DFT results

* ordered Ba0.5Sr0.5TiO3 (Fm-3m, #225), uniaxial strain ε = -1.5% along [111]: SCAN calculated band gap 2.13 eV; vs experiment: Ba0.5Sr0.5TiO3 (alloy, Pm-3m): optical gap = 3.2 eV (film, spin-coated at 8000 rpm on Si(100), annealed 850 C, reflectance Tauc plot)
* Cd2ZnS2Se (I-4m2), -1% biaxial strain in the (001) plane: WC calculated band gap 0.89 eV
* ordered Na0.4Li0.6F (I4/mmm, #139), ε_biax = -1.5% in the (001) plane: PW91 calculated band gap 7.27 eV
* Sr3BPO3 (P63/mmc), on the lattice of Ba3BPO3: DFT-HSE06 calculated band gap 2.48 eV
* Mn2SeTe (C222), +2% uniaxial strain along [001], other dimensions held: DFT-PBEsol calculated band gap 0.88 eV; vs experiment: Mn2SeTe (alloy, P63mc): band gap = 2.7 eV (film, UV-visible optical transmission)
* GaAl (C2/m), +1% biaxial strain in the (001) plane: DFT-r2SCAN calculated band gap 0.00 eV
* Ge4SSeTe2 (Pm), -0.8% biaxial strain in the (001) plane: DFT-HSE06 calculated band gap 0.69 eV
* ordered Sn0.5Ge0.5N (R3m, #160): DFT (LDA) (remark: doubtful: it relaxed to a cell whose proportions differ from the given one's by over 8%) calculated band gap 0.84 eV